When Ni4Be4P in P63/mmc is calculated with DFT (r2SCAN), the density is 5.88 g cm⁻³, the energy above the convex hull of competing phases is 132 meV atom⁻¹, the cohesive energy E_c is 4.46 eV per atom and the DOS(E_F) is 0.33 per eV per atom.
We ran r2SCAN+rVV10 on SrSn2Cl6 in Amm2 and found that its calculated E_gap is 3.0 eV.
When Eu(PF6)Br in R3m is calculated with r2SCAN+rVV10, the cell volume per atom is 16 Å³/atom.
When FeOCl-type zirconium nitride bromide is calculated with DFT (r2SCAN), the ΔE_f is -1.9 eV per atom.
We ran DFT-PBE on LaYAl2O6 in Pmc21 and found that its density is 5.78 g cm⁻³, its energy above the convex hull of competing phases is 29 meV atom⁻¹ and its cohesive energy E_c is 6.67 eV per atom.
We ran HSEsol on K2CuBi in Cmcm and found that its calculated E_g (direct) is 1.55 eV, its density is 4.37 g cm⁻³ and its energy above the convex hull of competing phases is 23 meV atom⁻¹.
We ran HSEsol on RaCd2As2 in Pnma and found that its calculated E_gap is 0.5 eV.
When α-lithium orthoborate is calculated with r2SCAN+rVV10, the bulk modulus K is 83 GPa.
We ran hybrid DFT (HSE06) on TlOH in P-3m1 and found that its calculated E_gap is 2.5 eV.
When Pb2HgCrO6 in Cmc21 is calculated with DFT (r2SCAN), the total magnetic moment per atom is 0.0 μ_B/atom.
When Rb2TiIrO6 in Cmc21 is calculated with DFT (r2SCAN), the ΔE_f is -1.9 eV per atom.
When Sr2Pb2MgO7 in P-421m (no spin) is calculated with DFT (r2SCAN), the cell volume per atom is 17 Å³/atom.
When K2CuNbSe4 in Fddd is calculated with r2SCANh, the total magnetic moment per atom is 0.0 μ_B/atom.
When Mg(ClO4)2·4H2O in C2/m is calculated with DFT (r2SCAN), the high-frequency dielectric constant ε_∞ (r2SCAN) is 2.21.
We ran hybrid DFT (HSE06) on gallium(I) tetrachloroaluminate in Pnna and found that its calculated E_g (direct) is 5.41 eV.
We ran hybrid DFT (HSE06) on Be3Ga2B2S9 in P1 and found that its calculated E_g (direct) is 3.55 eV.
When WCo3B4 in Pm is calculated with DFT (r2SCAN), the bulk modulus K is 282 GPa.
When Sr2Sn in Fm-3m is calculated with r2SCAN+rVV10, the bulk modulus K is 28 GPa.
When ScRu6P4 in P-6m2 is calculated with DFT (r2SCAN), the cell volume per atom is 14 Å³/atom.
When Mg8O7(OH)2 in C2/m is calculated with r2SCAN+rVV10, the bulk modulus K is 142 GPa.
When orthorhombic bismuth selenide in Pnma is calculated with r2SCAN+rVV10, the relative Bi(s) contribution to the VB-edge states is 6 %.
We ran r2SCAN+rVV10 on Na2PdO2 in Immm and found that its density is 4.87 g cm⁻³ and its cohesive energy E_c is 3.69 eV per atom. In the lab, Na2PdO2 (orthorhombic) shows a density of 4.6 g/cm³ (X-ray density, X-ray diffraction).
When CaCrF4 in P4/mcc is calculated with DFT (r2SCAN), the total magnetic moment per atom is 0.0 μ_B/atom.
When rubidium tetrathiotungstate in P21/m is calculated with hybrid DFT (HSE06), the calculated E_g (direct) is 3.08 eV.
We ran r2SCAN+rVV10 on O3-type NaCrS2 in R-3m (remark: the magnetic order is undecided) and found that its site magnetic moment (max.) is 2.81 Bohr magnetons, its saturation magnetic polarisation J_s is 0.50 T and its E(lowest non-FM order) − E(FM) is 0.0 meV per magnetic atom. Measurements on NaCrS2 (R-3m) find an ordered moment of 3 μB (O3-type layered, rhombohedral, for Cr, quoted experimental value).
When monoclinic nickel diphosphide in C2/c is calculated with DFT-PBE, the ΔE_f is -0.4 eV per atom. In experiments on it, the formation enthalpy is -40 kcal/mol (298 K).
When CsBaI3 in Cmcm is calculated with hybrid DFT (HSE06), the calculated E_g (direct) is 4.81 eV.
When Hg3ZnBr4 in P-1 is calculated with r2SCAN+D4, the cell volume per atom is 30 Å³/atom.
When Ti2Ni3Sn2 in P-4m2 is calculated with DFT-PBE, the ΔE_f is -0.4 eV per atom.
We ran r2SCAN+U on U8O19 in P63/mcm and found that its density is 8.94 g cm⁻³ and its energy above the convex hull of competing phases is 9 meV atom⁻¹. In experiments on U8O19 (monoclinic), the density is 11.34 g/cm³.
We ran DFT (r2SCAN) on PbZrF8 in P-4 and found that its ΔE_f is -3.0 eV per atom.
When ScNiB2 in Pnma is calculated with DFT-PBE, the density is 5.04 g cm⁻³, the energy above the convex hull of competing phases is 67 meV atom⁻¹, the cohesive energy E_c is 5.97 eV per atom and the DOS(E_F) is 0.40 per eV per atom.